Simulation summary

| Compound | Symmetry | System | Theory | Remark | Result | expt. |
|---|---|---|---|---|---|---|
| cubic CsPbBr3 | Pm-3m | - | HSE | - | E_form -1.5 eV/atom | - |
| orthorhombic-I zirconia | Pbca, no. 61 | - | TPSSh | - | theoretical electronic band gap 4.8 eV | ZrO2 (phase not stated): band gap = 5.8 eV |
| GaNi9Sc2 | P4/mmm, no. 123 | under biaxial strain of -1.2% in the (001) plane | r²SCAN | - | density of states within about 0.4 eV of the Fermi energy 0.613 states/eV per atom; spin polarisation near the Fermi level -53.97 %; largest atomic spin magnetic moment 0.407 μ_B | - |
| Ni15CoFe4 | P4/mmm, no. 123 | under 3 GPa | r2SCAN+rVV10 | - | density of states within about 0.4 eV of the Fermi energy 0.707 states/eV per atom; spin polarisation near the Fermi level -59.68 %; largest atomic spin magnetic moment 3.197 μ_B | - |
| Cd2STe | Pmc21 | - | r²SCAN | - | volume 30 Å3/atom | - |
| CuNi2RuFe2 | C2, no. 5 | parallel spins | LDA | - | net spin moment 0.7 μB/atom | - |
| Cr2YSi2 | I4/mmm, no. 139 | - | GGA-PBEsol | - | volume 16 Å3/atom | - |
| C10H6S2 | P-1, no. 2 | - | SCC-DFTB+LJ (tight binding) | doubtful | conduction-band effective mass 7.26 mₑ | - |
| Ti2TaAl3 | Cmmm | - | SOGGA11 | - | 589 nm reflectivity 51.60 %; n(589 nm) 3.052; optical constant k at λ = 589 nm 2.967; n(193 nm) 1.509; optical constant k at λ = 193 nm 2.947 | - |
| Ni8Pt3Fe | P2/m, no. 10 | - | GGA-PBEsol | - | length of lattice vector a 5.104 Å; b lattice parameter 3.606 Å; unit-cell parameter c 8.061 Å; density ρ 13.10 g/cm³; mean nearest-neighbour distance 2.541 Å; angle between the a and c axes of the conventional cell 108.4 ° | - |
| Hg4Cd2S5Se | P3m1, no. 156 | - | WC | doubtful: it includes the strain energy of another functional's geometry | E_form -0.4 eV/atom | - |
| Zn5CdO6 | P3m1, no. 156 | - | r²SCAN | - | volume 13 Å3/atom | - |
| HfTiZr2O2 | Pm | Pm order with 46% unlike pairs | GGA-PBEsol | - | density of states within about 0.4 eV of the Fermi energy 0.405 states/eV per atom | - |
| CaSnO3 (calcium stannate) | I4/mcm, no. 140 | - | GAM | - | volume 13 Å3/atom | CaSnO3 (Pm-3m): volume = 10.97 Å³/atom (diffraction) |
| AlS | Cmcm | on the lattice of GaS | HSE06+BSE | - | exciton binding energy (lowest direct state) 0.374 eV; n_BSE(589 nm) 2.776 | - |
| VMoCr2N4 | P-6m2, no. 187 | P-6m2-ordered, unlike-pair fraction 18% | PET-OMat-S (machine-learned potential) | - | volume 9 Å3/atom | - |